DFT results

Formula & Symmetry & System & observed & Functional & Remark & Result \\
\hline
tetragonal Co2LuNi & P4/mmm & - & - & PBEsol+SOC & - & net spin moment 0.63 μ_B/atom \\
rhombohedral Lu2STe & R-3m & - & - & hybrid DFT (HSE06) & - & mean atomic volume 23.3 Å3/atom \\
monoclinic Co4CuNiPt4 & Cm & - & - & DFT (PBEsol) & - & net spin moment 0.91 μ_B/atom \\
monoclinic Ag2Ca2Ni7Zn & Pm & - & - & r2SCAN+rVV10 & - & density of electronic states g(E) within roughly 0.4 eV on either side of the Fermi level 0.946 states/eV per atom \\
trigonal Cu4In3Ni4Pd & P3m1 & pressurized to 9 GPa & - & DFT (r2SCAN) & - & theoretical band gap Eg 0.00 eV \\
hexagonal NaO2Y & P63/mmc & pressurized to 10 GPa & NaO2Y (C2/c) at ambient pressure: volume 13.62 Å³/atom (diffraction) & DFT (PBEsol) & - & mean atomic volume 12.6 Å3/atom \\
cubic Ga12Zr & Fm-3m & - & - & DFT (r2SCAN) & - & formation energy from the elements 0.25 eV atom⁻¹ \\
4H-CSi & - & - & electron mass 0.36 m_e (4H, 300 K) & GFN1-xTB (tight binding) & - & electron effective mass 0.54 m_e \\
Mg2Ge2Se3Te3 & Cm & +1% biaxial strain in the (001) plane & - & r2SCAN+rVV10 & - & unit-cell parameter a 17.32 angstrom; length of lattice vector b 4.111 angstrom; c lattice constant 7.564 angstrom; mass density 5.030 g/cm^3; mean distance to the closest neighbouring atom 2.646 angstrom; shortest Se–X distance (X in the first shell) 2.582 angstrom \\
monoclinic NbPtTaTe6 & Cm & biaxial ε∥ = +1.5%, (001) plane & - & rVV10 & - & mean atomic volume 29.0 Å3/atom \\
Ru3PtNiAl5 & P4mm & - & - & DFT (r2SCAN) & - & mean atomic volume 13.2 Å3/atom \\
Pd5Au & Cmmm & - & - & EAM (force field) & without LO-TO splitting & maximum zone-center phonon frequency (no LO-TO splitting) 198 1/cm \\
triclinic C20H10F8O4 & P-1 & - & - & rVV10 & doubtful & harmonic average of the effective mass of holes over crystal directions 3.075 m_e \\
AmAs & R-3m & - & - & DFT-LDA & not the ground state & density of electronic states g(E) within roughly 0.4 eV on either side of the Fermi level 2.237 states/eV per atom; largest on-site spin moment 6.012 μ_B \\
cubic Ba4NaO12Ta3 & Im-3m & +1.5% shear deformation between [110] and [001] & - & DFT (r2SCAN) & doubtful & harmonic average of the effective mass of holes over crystal directions 1.121 m_e \\
cubic AuO6ScSr2 & Fm-3m & - & - & DFT (PBEsol) & - & mean atomic volume 12.7 Å3/atom \\
tetragonal FeIn5Mn4 & P4/mmm & - & - & DFT (r2SCAN) & - & density of electronic states g(E) within roughly 0.2 eV on either side of the Fermi level 0.558 states/eV per atom; spin polarisation near the Fermi level -51.72 %; largest on-site spin moment 3.505 μ_B \\
tetragonal AlAsPTl & I41md & - & - & DFT (PBEsol) & - & formation energy from the elements 0.02 eV atom⁻¹ \\
Pb3CdS2Se2 & R3m & - & - & DFT (r2SCAN) & - & formation energy from the elements -0.66 eV atom⁻¹ \\
monoclinic Ag3KO6Rb2 & C2/m & ordered, space group C2/m, 67% unlike pairs & - & MACE-MPA-0 (machine-learned potential) & - & mean atomic volume 18.0 Å3/atom \\
orthorhombic ClGeH3 & Cmc21 & - & - & r2SCAN+D3(BJ) & - & theoretical min. direct gap 5.304 eV \\
cubic H6Rb2Si & Fm-3m & biaxial ε∥ = -2%, (111) plane & - & hybrid DFT (HSE06) & - & mean atomic volume 14.6 Å3/atom \\
Sb4SeS2 & R-3m & - & - & rVV10 & - & bulk elastic modulus 40 GPa \\
VWS3Se & P3m1 & - & - & r2SCAN+D3(BJ)+SOC & - & density of electronic states g(E) within roughly 0.4 eV on either side of the Fermi level 0.190 states/eV per atom; largest on-site spin moment 1.013 μ_B; maximum magnitude of the site-projected orbital moment 0.007 μ_B \\